First-principles data

Task: estimate the r²SCAN+SOC result for YHfN [P-6m2].
Answer: volume per atom 17.5 A^3/atom

Task: estimate the DFT (LDA) result for Ga<sub>2</sub>AlBSb<sub>4</sub> [P-42m].
Answer: volume per atom 25.0 A^3/atom

Experimentally, TaC (Fm-3m) has a volume of 11.04 Å³/atom (diffraction).
Task: estimate the PET-OMat-S (machine-learned potential) result for WC-type TaC [P-6m2].
Answer: volume per atom 11.6 A^3/atom

Task: estimate the HSEsol+SOC result for Rh<sub>2</sub>CuAl [Fm-3m].
Answer: volume per atom 12.6 A^3/atom

When unstrained CuAlS2 (I-42d) is measured, the volume is 18.38 Å³/atom (diffraction).
Task: estimate the GAM result for CuAlS<sub>2</sub> [P6<sub>3</sub>/mmc] (uniaxial [11-20] strain of -1.2%).
Answer: volume per atom 18.9 A^3/atom

Q: What does DFT (PBEsol) give for Sn3As2SeS5 [P1]?
A: The volume per atom is 24.9 A^3/atom.

Task: estimate the PET-OMat-S (machine-learned potential) result for LaLuZrGa<sub>2</sub> [I-4m2] (at p = 8 GPa).
Answer: volume per atom 22.4 A^3/atom

Task: estimate the DFT (r2SCAN) result for Pt<sub>6</sub>In<sub>2</sub>N [Fm-3m].
Answer: volume per atom 15.6 A^3/atom

Task: estimate the vdW-DF3-opt1 result for SrSiF<sub>6</sub> [R-3].
Answer: volume per atom 13.3 A^3/atom

As measured, CS14 (R-3m) at ambient pressure has a volume of 25.30 Å³/atom (diffraction).
Task: estimate the r²SCAN+D3(BJ) result for CS<sub>14</sub> [R-3m] (at p = 1.5 GPa).
Answer: volume per atom 23.2 A^3/atom

Q: What does DFT (PBEsol) give for Hf5Mg [P4/mmm]?
A: The volume per atom is 21.7 A^3/atom.

Q: What does HSEsol give for MgRhN [P4/mmm]?
A: The volume per atom is 11.9 A^3/atom.

Q: What does DFT (r2SCAN) give for MgBeCd4Se2Te4 [C2]?
A: The volume per atom is 30.2 A^3/atom.

Task: estimate the DFT (r2SCAN) result for Cs<sub>2</sub>ZnSiTe<sub>4</sub> [I-42m].
Answer: volume per atom 37.5 A^3/atom

Q: What does BLYP give for Ca2Cu2PAs [P-6m2] (+1.6% uniaxial strain along [1-100])?
A: The volume per atom is 20.6 A^3/atom.

Q: What does DFT (r2SCAN) give for CsRbKAt<sub>3</sub> [C2/m]?
A: The volume per atom is 54.9 A^3/atom.

Q: What does DFT (PBEsol) give for Ba<sub>4</sub>SiGeO<sub>8</sub> [Pmn2<sub>1</sub>] (at p = 8 GPa)?
A: The volume per atom is 14.7 A^3/atom.

Q: What does BEEF-vdW give for MgTl<sub>2</sub>S<sub>4</sub> [R-3m]?
A: The volume per atom is 26.7 A^3/atom.

Q: What does hybrid DFT (HSE06) give for LaLuAg<sub>2</sub>Cu<sub>2</sub>Zn<sub>6</sub> [Imm2]?
A: The volume per atom is 17.9 A^3/atom.

Task: estimate the MACE-MPA-0 (machine-learned potential) result for Cu2In2STe3 [C2].
Answer: volume per atom 28.8 A^3/atom

Task: estimate the DFT (PBEsol) result for In3AlAs2Sb2 [P3m1] (-2% uniaxial strain along [0001]).
Answer: volume per atom 29.6 A^3/atom

Q: What does DFT (PBEsol) give for CaZnP [C2/m]?
A: The volume per atom is 20.5 A^3/atom.

Experiment gives SrPbF6 (P42/mmc) a volume of 15.20 Å³/atom (diffraction).
Task: estimate the hybrid DFT (HSE06) result for SrPbF6 [Fm-3m].
Answer: volume per atom 22.5 A^3/atom

Q: What does AM05 give for SrCu<sub>2</sub>O<sub>2</sub> [I4<sub>1</sub>/amd]?
A: The volume per atom is 14.4 A^3/atom.